Simulation summary

Q: What does LAK give for a neutral Nb vacancy (V_Nb) in NbO2 in I4_1/a (calculated in a cell of 24 atoms)?
A: The calculated widest gap near the Fermi level is 1.812 eV and the calculated gap between filled and empty levels is 0.000 eV.
In the lab, NbO2 (distorted rutile, body-centred tetragonal, I41/a) shows a band gap of 0.85 eV (film, optical absorption).

Q: What does HSE03 give for Ga substituting for Al in In2AlAs3 in I-4m2 (1 in 5)?
A: The calculated widest gap near the Fermi level is 0.648 eV and the calculated gap between filled and empty levels is 0.648 eV.

Q: What does HSE give for CdZn4Se5 in Cm?
A: The calculated widest gap near the Fermi level is 1.934 eV and the calculated gap between filled and empty levels is 1.934 eV.
Experiment gives Cd0.2Zn0.8Se (alloy, zincblende, F-43m) a band gap of 2.37 eV (film, 300 K, spectroscopic ellipsometry).

Q: What does HSE give for ScInGaAlS6 in R3?
A: The calculated widest gap near the Fermi level is 2.284 eV and the calculated gap between filled and empty levels is 2.284 eV.